Calculated properties

## monoclinic KSc4Te8Tl in C2/m, monoclinic
GGA-PBEsol results
bulk modulus: 25 GPa

## tetragonal FeMg4O5 in I4/m, tetragonal
r2SCAN+U results
bulk modulus: 168 GPa
experimental value: Mg0.8Fe0.2O (alloy, cubic B1 (rocksalt), high-spin, Fm-3m): bulk modulus 158 GPa (300 K, synchrotron powder XRD in diamond-anvil cell)

## cubic La3SrTe4 in Pm-3m, cubic
GGA-PBEsol results
bulk modulus: 56 GPa

## hexagonal CrCu3Ga2O6 in P63/mcm, hexagonal
r2SCAN+U results
bulk modulus: 172 GPa

## orthorhombic Li4N2O in Imm2, orthorhombic
r²SCAN results
bulk modulus: 62 GPa

## rhombohedral Al6GaSb7 in R3, rhombohedral
r²SCAN results
bulk modulus: 55 GPa

## monoclinic AlCa2O6Sb in P21/c, monoclinic
r²SCAN results
bulk modulus: 183 GPa

## orthorhombic AlBeO6ScSn in Pna21, orthorhombic
r²SCAN results
bulk modulus: 170 GPa

## cubic LiO2Rh in Fd-3m, cubic
r²SCAN results
bulk modulus: 133 GPa

## SrGe3Si4 in P-3m1
r²SCAN results
bulk modulus: 72 GPa

## KCu2Se2 in I4/mmm
r2SCAN+rVV10 results
bulk modulus: 42 GPa

## monoclinic Ca2Hg2O12Ti3Zr in P21/c, monoclinic
r²SCAN results
bulk modulus: 190 GPa